{"compound": "Ca2CdI6", "space_group": "P-31m", "system": "nanosheet, 2 layers", "method": "HSE06+D3", "calculated direct band gap [eV]": 3.887}
{"compound": "CaMgGe (100)", "space_group": "Pnma", "system": "11.1 Å film", "method": "HSE03+SOC", "calculated direct band gap [eV]": 0.296}
{"compound": "IST (10-10)", "space_group": "P-3m1", "system": "7.5 Å film", "method": "HISS", "calculated direct band gap [eV]": 0.731}
{"compound": "ordered CdSe0.5Te0.5 (100)", "space_group": "P4/nmm", "system": "4.2 Å film", "method": "HSE06 hybrid DFT", "calculated direct band gap [eV]": 1.351}
{"compound": "hafnium diselenide", "space_group": "R-3m", "system": "nanosheet, 4 layers", "method": "HSE12", "calculated direct band gap [eV]": 2.506, "measured": "bulk HfSe2 (1T, P-3m1): smallest direct gap = 2.02 eV (reflectivity)"}
{"compound": "Rb2Au2SeTe", "space_group": "Amm2", "method": "HSEsol", "remark": "doubtful: the cells may differ in a second way, such as a distortion that only some of them made, so their differences needn't come from the stated change", "calculated direct band gap [eV]": 2.690}
{"compound": "K5AuP2", "space_group": "R-3m", "method": "HISS+SOC", "calculated direct band gap [eV]": 2.192}
{"compound": "nickel dioxide", "space_group": "P63mc", "method": "HSEsol", "calculated direct band gap [eV]": 2.766}
{"compound": "Al2BP3 (100)", "space_group": "Imm2", "system": "7.2 Å film", "method": "mTASK", "calculated direct band gap [eV]": 1.711}
{"compound": "Ba4PBiO (100)", "space_group": "I4mm", "system": "5.1 Å film", "method": "HISS+SOC", "calculated direct band gap [eV]": 0.782}
{"compound": "ordered Mg0.4Cd0.6S (100)", "space_group": "Imm2", "system": "8.1 Å film", "method": "HISS+SOC", "calculated direct band gap [eV]": 3.745}
{"compound": "Cu2ZnSiO4 (010)", "space_group": "C2/m", "system": "7.0 Å film", "method": "SCAN+rVV10", "calculated direct band gap [eV]": 1.210}
{"compound": "Sc2Ga3AlN6 (100)", "space_group": "C2/m", "system": "9.1 Å film", "method": "HSE06 hybrid DFT", "calculated direct band gap [eV]": 2.290}
{"compound": "Cs2Ni3S4", "space_group": "Fmmm", "method": "GGA-PBEsol", "calculated direct band gap [eV]": 1.021}
{"compound": "K2CdSnS4 (100)", "space_group": "C2", "system": "7.1 Å film", "method": "HISS", "calculated direct band gap [eV]": 3.458}
{"compound": "Cd2ZnSeTe2", "space_group": "Cmc21", "method": "DFT-LDA", "calculated direct band gap [eV]": 0.506}